Computed values

crystal, space group, case, observed, functional, result
zirconium(IV) selenide, "R-3m, rhombohedral", -1.5% biaxial strain in the (0001) plane, unstrained ZrSe2 (P-3m1): smallest direct gap = 1.61 eV, SCAN, calculated Eg^dir 1.359 eV
AlAs3B3P, "Pm, monoclinic", -, -, GFN1-xTB (tight binding), calculated Eg^dir 0.621 eV
GeSi7, P-4m2, "+4.5% biaxial strain in the (001) plane, other dimensions held", -, MGGAC, calculated Eg^dir 1.050 eV
AgF6RbZr, "P312, trigonal", -, -, HSE06, calculated Eg^dir 5.399 eV
La4O4Se3, "Amm2, orthorhombic", -2.4% biaxial strain in the (010) plane, unstrained La4O4Se3 (Amm2): band gap = 1.89 eV (diffuse reflectance), r²SCAN, calculated Eg^dir 1.455 eV
Al3GaO4, "P1, triclinic", -, -, HSE12, calculated Eg^dir 4.029 eV
Al4S3Se3, "Cm, monoclinic", +1% uniaxial strain along [001], -, evGW0@PBEsol, calculated Eg^dir 2.708 eV
Cd5HgS3Se3, "P3m1, trigonal", -, -, PBE0, calculated Eg^dir 1.889 eV
ZnS, P3m1, +3.6% shear strain between [0001] and [1-100], "unstrained ZnS (β, F-43m): band gap = 3.54 eV (300 K)", LC-ωPBE, calculated Eg^dir 8.334 eV
Ga2SiS, I-42d, -, -, DD-RSH-CAM, calculated Eg^dir 2.240 eV
AlAsIn3Sb3, "Pmm2, orthorhombic", -, -, HSE06, calculated Eg^dir 0.532 eV; mh* (harmonic average over directions) 0.086 m₀; Hill-averaged shear modulus GH 26.85 GPa; Hill-averaged Young's modulus 68.36 GPa; Hill-averaged Poisson ratio 0.273; calculated Vickers hardness (empirical relation) 4.055 GPa
half-Heusler LiAlSn, F-43m, -, -, HSE06, calculated Eg^dir 1.796 eV
CuAu-ordered InGaP2, P-4m2, +0.5% uniaxial strain along [001], "unstrained Ga0.5In0.5P (alloy, F-43m): band gap = 1.9 eV (298 K, direct, disordered, lattice-matched to GaAs, spectroscopic ellipsometry)", HSE06, calculated Eg^dir 1.784 eV
AsOYZn, "P4/nmm, tetragonal", -, band gap = 1.9 eV (optical), GW (G0W0@HSE06), calculated Eg^dir 1.998 eV
CuGaHg2Te4, "I-4, tetragonal", -, -, HSE06, calculated Eg^dir 0.544 eV
STeW, "P-3m1, trigonal", +2.4% biaxial strain in the (0001) plane, -, GAM, calculated Eg^dir 1.262 eV
Al2GaN4Y, "Pmm2, orthorhombic", on the lattice of ScGaAl2N4, -, GAM, calculated Eg^dir 2.790 eV
AcLaNa2Se4, "P2/m, monoclinic", on the lattice of Na2AcYSe4, -, HSE06, calculated Eg^dir 2.932 eV
Al4GaN2P3, "I-4m2, tetragonal", -, -, rSCAN, calculated Eg^dir 0.212 eV
AtS, "P-1, triclinic", on the lattice of SeAt, -, r2SCAN+rVV10, calculated Eg^dir 1.017 eV
CuCdScS3, Cm, -, -, r²SCAN, calculated Eg^dir 1.692 eV
gamma-InSe, R3m, -2% biaxial strain in the (0001) plane, "unstrained InSe (rhombohedral, R3m): smallest direct gap = 1.35 eV", BEEF-vdW, calculated Eg^dir 0.818 eV
As2B2BaO7, "R32, rhombohedral", -, -, HSE06, calculated Eg^dir 5.550 eV
K4IClBr2, I-4, "+2.25% biaxial strain in the (001) plane, other dimensions held", -, GW (G0W0@r2SCAN), calculated Eg^dir 6.802 eV
FS3SbSe2, "P1, triclinic", -, -, evGW0@r2SCAN, calculated Eg^dir 1.979 eV
HfS3Se5Sn3, "P3m1, trigonal", -, -, HISS, calculated Eg^dir 1.649 eV
Hg2MgTe4Zn, "R3m, rhombohedral", -, -, r²SCAN, calculated Eg^dir 0.338 eV
O11SbScTi4, "Cm, monoclinic", -, -, PBE0, calculated Eg^dir 3.873 eV
1T-hafnium(IV) selenide, "P-3m1, trigonal", at 1.5 GPa, "HfSe2 (1T, P-3m1) at ambient pressure: smallest direct gap = 2.02 eV (reflectivity)", HSE06+D3(BJ), calculated Eg^dir 1.889 eV
Si3Sn, "Pmmn, orthorhombic", -1.5% biaxial strain in the (010) plane, -, GW (G0W0@r2SCAN), calculated Eg^dir 0.816 eV
BaFS, "C2/m, monoclinic", -, band gap = 2.7 eV (optical reflectance), r²SCAN, calculated Eg^dir 2.794 eV
AsCd4I2Sb, "I-4, tetragonal", -, -, optB88-vdW, calculated Eg^dir 0.612 eV